Task: estimate the Boltzmann equation in r2SCAN result for monoclinic Mn5O8 (space group C2/m, No. 12) (remark: without scattering by spins).
Answer: lattice thermal conductivity anisotropy ratio κ_max/κ_min at 300 K (BTE, r2SCAN) 1.77, κ_lat along the lowest-conductivity axis (T = 300 K, r²SCAN) 8.40 W/m·K and r2SCAN BTE lattice thermal conductivity at 300 K, averaged over x, y and z 12.41 W/m·K

Q: What does Boltzmann equation in r2SCAN+U give for alpha-LFP?
A: The proportion of κ_lat due to intermode phonon tunnelling at 300 K (Boltzmann transport, r²SCAN+U) is 14.97 % and the mean fractional phonon linewidth ⟨Γ/ω⟩ at T = 300 K from r²SCAN+U is 4.7 %.

Q: What does HSE06+D3 give for monoclinic WNa3N3 (space group Cc, No. 9)?
A: The calculated minimum direct band gap is 3.00 eV, the density ρ is 4.85 g/cc and the formation energy ΔEcp relative to the most competing phases is -63 meV per atom.

Measurements on K3V5O14 (P31m) find a volume of 14.72 Å³/atom (100 K, diffraction).
Task: estimate the r2SCANh result for trigonal potassium pentavanadate (space group P31m, No. 157).
Answer: volume per atom 14.8 Å³ per atom

Task: estimate the r2SCAN+rVV10 result for Cu2GeSe4 (space group I-42m).
Answer: G 12 GPa and Young's modulus of elasticity 33 GPa

Q: What does r2SCAN give for the (102) face of tetragonal Ta5Sr2O9 (space group P4/mmm, No. 123)?
A: The surface formation energy is 1.67 J m-2.

Task: estimate the Boltzmann equation in the hybrid HSE06 result for MgBe2P2 (space group P-3m1).
Answer: κC/(κP + κC) at 300 K (phonon BTE, HSE06) 1.32 %, highest-to-lowest directional ratio of lattice thermal conductivity κl at 300 K obtained by solving the BTE with HSE06 1.42, min. principal κL (300 K, BTE, HSE06) 10.95 W/m·K, avg. phonon linewidth/frequency (300 K, BTE, HSE06) 1.06 % and average lattice thermal conductivity at 300 K (HSE06) 14.02 W/m·K

Q: What does Eliashberg theory (on r2SCAN's linear response, with PBEsol's spin-orbit correction) give for rhombohedral Sc2SbS (space group R-3m, No. 166) (spin-orbit: if heavy)?
A: The ξ_clean (r²SCAN, incl. spin-orbit coupling correction, if any) is 616 nm and the λep⟨(ħω)²⟩ in r²SCAN, including any correction for spin–orbit coupling is 216 meV².